DFT results

Na8GaNbO8 in C2/m by PBE => crystal density 2.797 g/cm^3, mean nearest-neighbor separation 2.089 Å, length of lattice vector a 11.64 Å, cell parameter along the b axis 4.169 Å, lattice constant c 11.62 Å, conventional unit-cell parameter β 90.55 °
EuNd₂Zn₁₁ in Immm, No. 71 by PBE+U => length of lattice vector a 4.522 Å, cell parameter along the b axis 8.931 Å, lattice constant c 13.39 Å
TiTaW2Mo4 in P4/mmm, +2.25% biaxial strain in the (001) plane, other dimensions held by LDA => average DOS within approximately ±0.2 eV of the Fermi level 0.585 states/eV per atom, energy relative to the unstrained structure 29.53 meV atom⁻¹, average of the two in-plane principal stresses (tension taken as positive) 13.30 GPa
SrTi3O6 in P4/mmm by MACE-MPA-0 (machine-learned potential) => volume per atom 12 Å³ per atom
Ti4PtSi3 in Pm by MS2 (remark: doubtful: it includes the strain energy of another functional's geometry) => formation energy per atom -0.7 eV per atom
Au₂NaO₁₂V₆ in P3̄, No. 147 by r2SCAN => highest spin moment of any atom 1.590 μB
BST 50/50 in P4mm, No. 99 by rigid-ion Morse (force field) (remark: doubtful) => lowest zone-centre optic mode frequency (negative when imaginary) 117.5 cm-1
CaCu₂Se₄Sn in I4̄2m, No. 121 by PBEsol => lowest zone-centre optic mode frequency (negative when imaginary) 33.86 cm-1
InGaS2, sheet, on the lattice of InGaSe2 by LDA (remark: doubtful) => electron affinity 5.1 eV
Cu₂HgNi in P4/mmm, No. 123 by PW91 => formation energy per atom 0.1 eV per atom
Ca₂MgO₆Zn₃ in R3, No. 146, (0001)-plane biaxial strain: -1% by PBEsol => electron effective mass m* 0.25 m₀
HfPtS₄ in P2/m, No. 10 by r2SCAN+rVV10 => lowest zone-centre optic mode frequency (negative when imaginary) -67.41 cm-1
AlGaIn₂O₆ in Cm, No. 8, +6.75% [100]/[010] shear strain by optB88-vdW => energy relative to the unstrained structure 8.104 meV atom⁻¹, shear component of the stress tensor 3.201 GPa
stannous telluride in P6₃/mmc, No. 194, starting from the NiAs-type structure by r2SCAN => volume per atom 33 Å³ per atom; vs lab value: SnTe (Fm-3m): volume = 31.11 Å³/atom (diffraction)
As₃B₄In₄Sb₅ in Pmm2, No. 25 by PBEsol => crystal density 5.934 g/cm^3, mean nearest-neighbor separation 2.373 Å, length of lattice vector a 3.918 Å, cell parameter along the b axis 3.960 Å, lattice constant c 24.10 Å, mean bond length between the B site and its 4 nearest neighbours 2.294 Å
ordered CoGe₀.₂₅Si₀.₇₅ in P2₁, No. 4, +1.5% uniaxial strain parallel to [001] by PET-OMat-S (machine-learned potential) => energy relative to the unstrained structure 1.994 meV atom⁻¹, uniaxial stress σ (positive in tension) 3.747 GPa
MgO₁₀P₂W₂ in P1, No. 1 by PET-OMat-S (machine-learned potential) => shear modulus (VRH average) 44.51 GPa, Young's modulus (Voigt–Reuss–Hill average) 113.0 GPa
rocksalt thallium monoiodide by LDA => computed Eg (direct) 1.834 eV; vs lab value: TlI (Cmcm): band gap = 2.87 eV (single crystal, 2 K, polarised reflectance)
ordered InSe₀.₅S₀.₅, free-standing 2D crystal by LDA (remark: doubtful) => electron affinity 4.7 eV
As₂S₂Se, free-standing 2D crystal by PBE => electron affinity 3.7 eV
S₃SeTe₄Zr₄ in P3m1, No. 156 by PBE => average DOS within approximately ±0.4 eV of the Fermi level 0.230 states/eV per atom
ordered Ge₁.₅Si₁.₅N₄ in P6̄, No. 174 by MACE-MPA-0 (machine-learned potential) => volume per atom 12 Å³ per atom
CGePbSn in Pmm2, No. 25 by PBEsol => volume per atom 23 Å³ per atom
CoAu2Cu in C2/m by EAM (force field) => shear modulus (VRH average) 40.33 GPa, Young's modulus (Voigt–Reuss–Hill average) 111.3 GPa
HfSe₄W in Pc, No. 7 by PBE => formation energy per atom -0.5 eV per atom
thallium thiogallate, free-standing 2D crystal, biaxially strained in plane by +1% by HSE06@PBE => computed E_gap 2.0 eV
cadmium difluoride in P4₂/mnm, No. 136 by AM05 => relative permittivity εr (electronic contribution, averaged over directions) 2.561, long-wavelength index of refraction (isotropic average) 1.600, birefringence Δn (ne − no) 0.042; vs lab value: CdF2 (Fm-3m): refractive index = 1.56 (at 589 nm, 298 K); CdF2 (fluorite, Fm-3m): electronic permittivity = 2.4 (80 K)
C₄LuNi₄ in P4₂/n, No. 86 by PBE => formation energy per atom 0.1 eV per atom
BiO₃V in R3m, No. 160 by MACE-MPA-0 (machine-learned potential) => lowest zone-centre optic mode frequency (negative when imaginary) 97.95 cm-1
In₂NSb in P3m1, No. 156 by LDA => average DOS within approximately ±0.2 eV of the Fermi level 0.393 states/eV per atom
ordered Ga₀.₅Al₁.₅O₃ in Cm, No. 8, (001)-plane biaxial strain: -1.5% by PBEsol => volume per atom 10 Å³ per atom
CuMo₉PtRu in P4mm, No. 99 by MACE-MPA-0 (machine-learned potential) => compression modulus 230 GPa